compound  space group  system  measured  method  remark  result
matlockite PbFCl  -  P = 2 GPa  -  PBE  doubtful  hole mass (harmonic mean over directions) 0.953 m_e
AlBN2  Amm2, orthorhombic  -  -  PBE+D3(BJ)  -  lattice constant a 6.725 Å; lattice constant b 2.760 Å; lattice constant c 15.00 Å; density 2.355 g/cm³; mean distance to the nearest neighbour 1.560 Å
Pb6Sn2Se3Te5  Amm2  +1% biaxial strain in the (001) plane, other dimensions held  -  PBEsol  -  mean distance to the nearest neighbour 3.084 Å; shortest distance from Se to its first shell of neighbours 2.993 Å; longest distance from Se to its first shell of neighbours 3.175 Å
Ga5AlN5P  P3m1, trigonal  biaxially strained by +3% in the (0001) plane  -  PBE  -  density of states within about 0.4 eV of the Fermi level 0.040 states/eV per atom; energy relative to the unstrained cell 21.58 meV/atom; mean in-plane stress, positive in tension 8.504 GPa
ordered Ge0.125Si0.875  P-43m, cubic  biaxially strained by -0.75% in the (001) plane  -  HSE06@PBE  -  calculated band gap 0.89 eV
PbSiCl6  P312  +1.5% shear strain between [11-20] and [0001]  -  PBE+D3(BJ)  -  energy relative to the unstrained cell 0.006 meV/atom; shear stress 0.004 GPa
1T-SnSe2  P-3m1, trigonal  -  band gap 1.0 eV (1T layered hexagonal (trigonal), optical absorption)  PBEsol0  -  calculated band gap 1.47 eV
ScInO3  R32, rhombohedral  biaxially strained by -4.5% in the (0001) plane  -  PBE  -  energy relative to the unstrained cell 53.00 meV/atom; mean in-plane stress, positive in tension -15.32 GPa
wurtzite InP  P63mc  -  InP (F-43m): Poisson's ratio 0.36, microindentation hardness 4.1 GPa, transverse speed of sound 3.08 km/s; InP (zincblende, F-43m): longitudinal speed of sound 5.13 km/s (300 K)  vdW-DF-C09  -  elastic constant C33 125.2 GPa; elastic constant C44 24.03 GPa; Poisson's ratio (Hill average) 0.301; Vickers hardness (empirical estimate) 4.450 GPa; longitudinal speed of sound in a polycrystal 4.718 km/s; transverse speed of sound in a polycrystal 2.518 km/s
BaFe2TiO6  R3, rhombohedral  -  -  LDA  -  largest spin moment on one atom 3.414 μB
SnSiGeO6  P2  -  -  SCAN  -  calculated smallest direct gap 3.269 eV
Nb4CdAlC2  P-6m2, hexagonal  -  -  MACE-MPA-0 (machine-learned potential)  -  lowest optical phonon at the zone centre (negative if imaginary) 60.54 cm⁻¹
TiAgGe  I4/mmm, tetragonal  -  -  PET-OMat-S (machine-learned potential)  -  energy of formation -0.25 eV/atom
MgMn2O4  Fd-3m, cubic  -  -  LDA  -  density 4.976 g/cm³; mean distance to the nearest neighbour 1.920 Å; lattice constant a 8.088 Å; mean distance from the O site to its 4 nearest neighbours 1.928 Å
Co2Ni3Si10  R-3m, rhombohedral  +1.5% axial strain in the [0001] direction  -  r²SCAN  -  density of states within about 0.4 eV of the Fermi level 0.161 states/eV per atom
cubic perovskite PbSnO3  Pm-3m, cubic  -  -  optB88-vdW  -  Poisson's ratio (Hill average) 0.248; longitudinal speed of sound in a polycrystal 5.283 km/s; transverse speed of sound in a polycrystal 3.057 km/s; elastic Debye temperature 415.5 K
ordered Ga0.5Al0.5N  R3m, rhombohedral  biaxially strained by +2% in the (0001) plane  -  PET-MAD-S 1.6 (machine-learned potential)  -  lowest optical phonon at the zone centre (negative if imaginary) 189.1 cm⁻¹
SnSSe  P63mc, hexagonal  -  -  PBE+D3(BJ)  -  lattice constant a 3.749 Å; lattice constant c 11.92 Å; density 5.259 g/cm³; mean distance to the nearest neighbour 2.643 Å
W2MoSi6  C2/m  -1% biaxial strain in the (001) plane  -  PBEsol  -  calculated band gap 0.00 eV
Cd2Zn4S3Te3  Cm  -  -  r²SCAN  -  energy of formation -0.68 eV/atom
Mo4AlSe8  F-43m, cubic  starting from the F-43m structure  -  PET-OMat-S (machine-learned potential)  -  energy of formation -0.65 eV/atom
YSc2Al2N5  R3m, rhombohedral  biaxially strained by -3% in the (0001) plane  -  PBEsol  -  volume 10.1 Å³/atom
anatase (TiO2)  -  sheared by +4.5% between the [110] and [001] axes  unstrained TiO2 (anatase, I41/amd): smallest direct gap 3.5 eV  GW (G₀W₀@PBE)  -  calculated smallest direct gap 3.947 eV
CuRhAl  Pmmm, orthorhombic  -  -  PBEsol  -  density of states within about 0.2 eV of the Fermi level 0.381 states/eV per atom; mean Fermi velocity 7.079 10⁵ m/s
HfSiC2  P3m1  -  -  PBEsol  doubtful  lattice constant c 10.95 Å
cubic perovskite RbMnF3  Pm-3m  -  -  PBE  -  largest spin moment on one atom 4.457 μB
ordered Hf0.25Ti0.25Zr0.5O2  I-42m, tetragonal  -  -  PBE  -  volume 11.2 Å³/atom
Cd4Zn2S5Te  P3m1, trigonal  -  -  PBE  -  lattice constant a 4.166 Å; lattice constant c 20.41 Å; density 4.700 g/cm³; mean distance to the nearest neighbour 2.487 Å; shortest distance from Zn to its first shell of neighbours 2.340 Å; longest distance from Zn to its first shell of neighbours 2.613 Å
BCT-ZnO  -  -  ZnO (P63mc): bulk modulus 143.6 GPa (ultrasonics)  LDA+U  -  bulk modulus 154 GPa
zircon-type LuPO4  I41/amd, tetragonal  -  optical gap 8.6 eV (host exciton creation energy)  PBEsol  -  calculated band gap 5.93 eV
Pt2Si  I4/mmm, tetragonal  -  volume 15.49 Å³/atom (diffraction)  PBE  -  volume 15.9 Å³/atom
metacinnabar (HgS)  -  using the CdS cell parameters  unstrained HgS (cinnabar, P3121): bulk modulus 19.4 GPa (diamond-anvil powder XRD)  PET-OMat-S+D3(BJ) (machine-learned potential)  -  bulk modulus 60 GPa